Computed values

| Formula | Symmetry | System | Method | Remark | Formation energy per atom [eV/atom] | experiment |
|---|---|---|---|---|---|---|
| trigonal Si2SbAsTe5 | P3m1 | P3m1-ordered, unlike-pair fraction 30% | rev-vdW-DF2 | - | 0.04 | - |
| monoclinic ZrTi6PtSi8 | Pm | - | rSCAN | doubtful: it includes the strain energy of another functional's geometry | -0.72 | - |
| tetragonal WTeO6 | P4/mmm | - | WC | doubtful: it includes the strain energy of another functional's geometry | -1.38 | - |
| trigonal Sb6TeSe5 | P3m1 | - | r2SCAN+rVV10 | doubtful: it includes the strain energy of another functional's geometry | -0.20 | - |
| alpha-SnO | P4/nmm | - | DFT-LDA | doubtful: it includes the strain energy of another functional's geometry | -1.52 | formation enthalpy = -280.7 kJ/mol, or -1.455 eV/atom (298 K) |
| Fe2PtPd | Pmm2 | - | DFT-LDA | doubtful: it includes the strain energy of another functional's geometry | -0.07 | - |
| omeiite (OsAs2) | Pnnm | - | DFT (PBEsol) | - | -0.24 | - |
| trigonal YScO3 | P3m1 | - | DFT (PBEsol) | - | -3.56 | - |
| tetragonal La3FeAl2O9 | P4/mmm | - | DFT (PBEsol) | doubtful: it includes the strain energy of another functional's geometry | -3.11 | - |
| beta-Sb2Te3 | - | - | SevenNet-0+D3(BJ) (machine-learned potential) | - | -0.10 | Sb2Te3 (rhombohedral, R-3m): formation enthalpy = -56.5 kJ/mol (298 K) |
| rhombohedral GeBiInS4 | R3m | - | MACE-MPA-0 (machine-learned potential) | doubtful: it includes the strain energy of another functional's geometry | -0.34 | - |
| Sr3GaPO7 | P63mc | - | MACE-MPA-0 (machine-learned potential) | - | -2.71 | - |
| δ-WN | P-6m2 | - | PET-OMAD-S (machine-learned potential) | - | -0.30 | formation enthalpy = -24.5 kJ/mol (δ, WC-type, 298 K) |
| rhombohedral MnZnTe2 | R-3m | - | DFT (PBE) | - | -0.18 | - |
| trigonal MgCdZn2S4 | P3m1 | - | DFT (PBEsol) | - | -0.90 | - |
| inverse perovskite LiSrH3 | Pm-3m | - | DFT (PBEsol) | - | -0.56 | - |
| orthorhombic Lu5Fe2B7 | Cmmm | - | DFT (PBE) | - | -0.13 | - |
| HgSn2ZnS4 | P4/nmm | - | r2SCAN meta-GGA | doubtful: it includes the strain energy of another functional's geometry | -0.21 | - |
| trigonal ZrSi4C3Ge2 | P3m1 | - | SCAN | doubtful: it includes the strain energy of another functional's geometry | 0.04 | - |
| orthorhombic ordered NiGe0.5Si0.5 | Pmn21 | - | DFT-LDA | doubtful: it includes the strain energy of another functional's geometry | -0.47 | - |
| orthorhombic Ga6NP5 | C222 | - | SevenNet-0 (machine-learned potential) | - | -0.32 | - |
| Ga3SbTe6 | - | free-standing 2D crystal | PET-MAD-S 1.6+D3(BJ) (machine-learned potential) | - | -0.20 | - |
| monoclinic In3Al2BP6 | Cm | - | rSCAN | doubtful: it includes the strain energy of another functional's geometry | -0.33 | - |
| tetragonal Co2Fe2Ni | I4mm | - | PET-OMat-S (machine-learned potential) | - | 0.01 | - |
| A-site-ordered perovskite CaCu3Ti4O12 | - | - | WC | doubtful: it includes the strain energy of another functional's geometry | -2.46 | - |
| orthorhombic Au2PbP2 | Cmcm | - | DFT (PBEsol) | - | -0.16 | - |
| elpasolite Cs2NaLaCl6 | - | - | PET-MAD-S 1.6 (machine-learned potential) | - | -2.49 | formation enthalpy = -2391 kJ/mol (ideal cryolite (elpasolite), cubic, single crystal, 298 K, solution calorimetry with thermochemical cycle) |
| monoclinic ordered Mg0.75Zn0.25O | P21/m | - | MACE-MPA-0 (machine-learned potential) | - | -2.49 | - |
| rhombohedral CrFe3Si4 | R3 | - | PET-OMat-S (machine-learned potential) | - | -0.44 | - |
| tetragonal HfCoNiSi2 | I-4m2 | - | r2SCAN meta-GGA | doubtful: it includes the strain energy of another functional's geometry | -0.73 | - |
| tetragonal ordered GaP0.25As0.75 | I-42m | - | r2SCAN meta-GGA | - | -0.47 | - |
| cubic MnSi | Pm-3m | - | optB88-vdW | doubtful: it includes the strain energy of another functional's geometry | -0.22 | MnSi (P213): formation enthalpy = -58.62 kJ/mol |